Computed values

Mg2CoCl6 [P-31m] / r2SCAN+U+rVV10 shifted to the HSE06 gap / photon energy hν at the 1 per micron onset of direct absorption: 4.62 eV / theoretical absorption onset energy minus bandgap: 0.08 eV / photon energy hν at the 10 per micron onset of direct absorption: 5.34 eV / direct optical absorption coefficient α at λ = 589 nm: 0.00 per μm / ideal solar cell efficiency for a 0.5 μm thick absorber with direct absorption only: 0.0 %
Sr3Pa2PuP6 [C2/m] / r2SCAN+rVV10 / average Bader volume of Sr: 19.2 Å3 / average Bader volume of Pa: 20.8 Å3 / average Bader volume of Pu: 21.5 Å3 / average Bader volume of P: 31.2 Å3
Na2ZnSi [Cmcm] / DFT-r2SCAN / V_zz(Na): -0.55 ×10²¹ V/m² / EFG asymmetry parameter η at the Na site: 0.70 / magnitude of e²qQ/h at the Na site: 1.37 MHz / highest-frequency Na NQR line: 0.740 MHz / V_zz(Zn): -14.3 ×10²¹ V/m² / EFG asymmetry parameter η at the Zn site: 0.03
Sr2CoRhO5 [Cmc21] / r2SCAN+U / rigidity modulus: 46.6 GPa / Young's modulus: 118 GPa / Poisson's ratio σ: 0.26 / density ρ: 5.99 g/cm^3 / incompressibility K: 74.0 GPa / elastic anisotropy (universal index): 1.6
HfP2S7 [Fddd] / r2SCAN+rVV10 / electron DOS mass m_de: 3.3 mₑ / effective density of states in the conduction band at 300 K: 1.5e+20 cm⁻³ / E_CB2 − E_CB1: 0.00 eV / hole effective mass m_p*: 2.2 mₑ / valence band DOS mass: 4.5 mₑ / effective density of states in the valence band at 300 K: 2.4e+20 cm⁻³
Na6MnO4 [P63mc] / DFT-HSE06 / theoretical electronic band gap: 1.91 eV
Ca2LaAg2Sn2 [R-3m] / DFT-r2SCAN / atomic volume: 27.4 A^3/atom
Cs2VTe3 [Cmcm] / r2SCAN+rVV10 shifted to the HSE06 gap / long-wavelength refractive index: 2.76 / ε_∞: 7.62 / real part of the complex refractive index at 589 nm: 2.60 / double refraction at long wavelengths: 0.654 / birefringence at 589 nm: 0.555 / photon energy hν at the 1 per micron onset of direct absorption: 0.94 eV
YAu8Zn4 [I4/mmm] / DFT-r2SCAN / interband ε_2 at 3 eV: 6.1 / interband ε_2 at 5 eV: 5.5
La2TcO5 [I4/m] / DFT-r2SCAN / theoretical smallest valence-to-conduction band separation at the same k-point: 1.01 eV
CoMnCrO4 [Imma] / r2SCAN+U / V_zz(Co): -0.84 ×10²¹ V/m² / EFG asymmetry parameter η at the Co site: 0.11 / magnitude of e²qQ/h at the Co site: 8.56 MHz / highest-frequency Co NQR line: 1.83 MHz / V_zz(Mn): 0.33 ×10²¹ V/m² / EFG asymmetry parameter η at the Mn site: 0.41
CaIrO3 [P6322] / DFT-r2SCAN / atomic volume: 13.5 A^3/atom; vs experiment: CaIrO3 (Cmcm): volume = 11.34 Å³/atom (diffraction)